Within PET-MAD-S 1.6 (machine-learned potential), Ga5N4As in R3m is found to have a VRH shear modulus G of 71.92 GPa, a modulus of elasticity (Hill average) of 185.4 GPa, a C11 of 245.1 GPa, a C12 of 100.9 GPa, a C13 of 80.50 GPa and a C33 of 304.9 GPa.

Ge5Si8C in R3m ((0001)-plane biaxial strain: -2%) was studied in DFT (r2SCAN), where its lattice strain perpendicular to the (0001) planes equals 0.794 %.

NbCa3N3 in Cmcm was studied in DFT (PBEsol), where its VRH shear modulus G equals 46.83 GPa, its modulus of elasticity (Hill average) equals 118.8 GPa, its ν_VRH equals 0.268, its longitudinal sound velocity v_l (polycrystalline) equals 6.390 km/s and its transverse sound velocity v_t of the polycrystalline aggregate equals 3.595 km/s.

Within DFT (r2SCAN), FeZr2Si2 in C2/m (under uniaxial strain of -1.5% in the [001] direction) is found to have a density of states within about 0.2 eV of the Fermi energy of 0.463 states/eV per atom, a strain-induced change in total energy of 2.803 meV per atom and a longitudinal stress in uniaxial tension (+) or compression (−) of -3.878 GPa.

Mg2PbSnSe4 in Pmm2 was studied in hybrid DFT (HSE06) (remark: doubtful: it includes the strain energy of another functional's geometry), where its formation energy per atom equals -0.90 eV atom⁻¹.

Within PET-OMat-S (machine-learned potential), Co5Ge3 in Cmmm is found to have a formation energy per atom of -0.13 eV atom⁻¹.

Within SevenNet-l3i5 (machine-learned potential), Ga4NiPt2Y in R-3m is found to have a bulk modulus K of 120 GPa.

C2H5NO2 in P31 (at 4 GPa) was studied in HSE06+D3, where its theoretical direct band gap equals 6.893 eV. Measurements on C2H5NO2 (P31) at ambient pressure find an optical gap of 4.86 eV (UV-vis transmission).

Ni3PdPtCo5 in Amm2 was studied in PET-OMat-S (machine-learned potential), where its formation energy per atom equals 0.00 eV atom⁻¹.

Nb6Mg3O11 in P-3m1 ((10-10)-plane biaxial strain: +0.75%) was studied in GW (G0W0 from r2SCAN), where its theoretical bandgap equals 1.12 eV.

AtBr2F in Cmc21 was studied in HSE06+D3 (remark: doubtful: it relaxed to a cell whose proportions differ from the given one's by over 8%), where its CBM effective mass equals 1.14 m0.

Within HSE06+D3, TeAsI in P21/m (+1.2% biaxial strain in the (100) plane) is found to have a theoretical direct band gap of 1.324 eV, a hole effective mass (harmonic mean over directions) of 0.913 m0, a strain-induced change in total energy of 1.346 meV per atom and a mean in-plane stress (negative in compression) of 0.555 GPa.

Within DFT (r2SCAN), GaInPd4Nb2 in Pmmm (+6.75% shear, axes [001] and [100]) is found to have a density of states within about 0.2 eV of the Fermi energy of 0.615 states/eV per atom, a strain-induced change in total energy of 20.76 meV per atom and a shear stress σ_s of 6.087 GPa.

Ni2ZrGe in P63/mmc was studied in DFT (r2SCAN), where its density of states within about 0.2 eV of the Fermi energy equals 0.707 states/eV per atom.

Zr2HfSTe5 in Cm ((001)-plane biaxial strain: +1%) was studied in r2SCAN+rVV10, where its density of states within about 0.2 eV of the Fermi energy equals 0.165 states/eV per atom.

Within DFT (LDA), TiHfSi in P4/nmm is found to have a mean atomic volume of 16.8 Å3/atom.